formula	symmetry	expt.	theory	V/N [Å³ per atom]
YRuAsO	P4/nmm	-	r2SCAN	16.3
Zn$_3$BeTe$_4$	I$\bar{4}$2m	-	r²SCAN+rVV10	26.6
cubic sodium thioantimonate	-	Na3SbS4 (P-421c): volume = 23.39 Å³/atom (diffraction)	r2SCAN	23.1
CsClF$_2$	P4/mmm	-	r²SCAN+rVV10	24.6
ScZrB$_2$	R3m	-	r2SCAN	13.8
Ca7Zn4Ga4	Immm	-	r²SCAN+rVV10	24.6
Mg(N3)2	P-3m1	-	r²SCAN+rVV10	12.8
perovskite-type ScRh$_3$B	-	volume = 13.56 Å³/atom (diffraction)	r2SCAN	13.7
Pb2BiF4	R3m	-	r²SCAN+rVV10	20.2
HfReP	P$\bar{6}$2m	-	PBEsol	15.0
Na$_2$ZnGaH$_2$	P4mm	-	r2SCAN	17.9
TlNbOF4	P21/c	-	r²SCAN+rVV10	15.9